Calculated properties

compound	symmetry	system	functional	volume [Å^3/atom]	lab value
trigonal Cd3SSeTe	P3m1	(0001) plane strained biaxially by +3%	SCAN	30.4	-
trigonal In3GaTe2Se2	P3m1	+0.5% uniaxial strain parallel to [1-100]	PBE+D3(BJ)	30.9	-
paraelectric LiNbO3	R-3c	(11-20) plane strained biaxially by +1.5%	PET-OMat-S (machine-learned potential)	11.3	unstrained LiNbO3 (R-3c): volume = 10.29 Å³/atom (diffraction)
triclinic Sc8InGaAl2N12	P-1	(001) plane strained biaxially by -4.5%	DFT (PBE)	10.2	-
cubic NaBi2	Fd-3m	-	DFT-LDA	33.0	-
vacancy-ordered double perovskite Rb2MoCl6	-	-	DFT (PBEsol)	26.8	-
monoclinic Ba2Sb2O5	P2_1/c	-	CHGNet 0.3.0 (machine-learned potential)	19.3	-
hexagonal Hf5ZrN6	P-6m2	at 8 gigapascals	SevenNet-0 (machine-learned potential)	11.5	-
Cu2ScGaO4	P-3m1	-	DFT (PBE)	12.3	-
monoclinic PbS2O5	P2_1/c	(001) plane strained biaxially by +3%	DFT (PBEsol)	15.6	-
trigonal In3As2Sb	P3m1	-1.5% uniaxial strain parallel to [11-20]	r2SCAN meta-GGA	30.5	-
trigonal InAl2As3	P3m1	+0.8% uniaxial strain parallel to [0001]	GFN1-xTB (tight binding)	23.2	-
Ta3Re7	P3m1	at 6 GPa	SevenNet-0 (machine-learned potential)	15.8	-
tetragonal BaTiO3	P4mm	-	r2SCAN+rVV10	12.8	volume = 12.86 Å³/atom (diffraction)
rock-salt SnTe	Fm-3m	at 6 GPa	r2SCAN meta-GGA	29.0	SnTe (Fm-3m) at ambient pressure: volume = 31.11 Å³/atom (diffraction)
tetragonal Au3In3N2Sb2	P4mm	at 0.5 gigapascals	MACE-MPA-0 (machine-learned potential)	21.0	-
CuFeCoAu	Pmm2	+0.8% biaxial strain in the (001) plane	DFT (PBE)	13.5	-
orthorhombic AsTaF8	Cmmm	at 1 gigapascals	PET-OMat-S+D3(BJ) (machine-learned potential)	14.2	-
rhombohedral Mo2N	R-3m	-	DFT-LDA	11.6	Mo2N (I41/amd): volume = 11.76 Å³/atom (diffraction)
CdCl2-type NiCl2	-	(0001) plane strained biaxially by +2%	DFT-LDA	18.5	unstrained NiCl2 (R-3m): volume = 20.31 Å³/atom (diffraction)
In2AlAs2P	P3m1	at 3 GPa	r2SCAN meta-GGA	24.6	-
trigonal Li5In4	P-3m1	-	PET-OMAD-S (machine-learned potential)	18.8	-
BaPCl	Cc	-	r2SCAN meta-GGA	31.2	-
orthorhombic GeSb2STe3	Imm2	-	SevenNet-0 (machine-learned potential)	30.9	-
rhombohedral Cd2SSe	R-3m	-	PET-OMAD-S (machine-learned potential)	21.0	-
Cu3V2Sb4	P63/mmc	-2.25% uniaxial strain along [1-100]	r2SCAN meta-GGA	18.2	-
Ag2NiSn	P4/nmm	-	DFT (PBEsol)	16.1	-
monoclinic SiGe2N4	P2_1/m	at 4 gigapascals	DFT (PBEsol)	11.5	-
orthorhombic HfTiO4	Pnc2	(001) plane strained biaxially by +2.4%	MACE-MPA-0 (machine-learned potential)	11.8	-
Sr4SSe3	R-3m	-	PET-OMat-S (machine-learned potential)	30.4	-
orthorhombic Hf2WVO8	Cmmm	-	PET-OMat-S (machine-learned potential)	12.1	-
tetragonal BaSrTi2O6	P4/mmm	(110) plane strained biaxially by +2.4%	rigid-ion Morse (force field)	12.7	-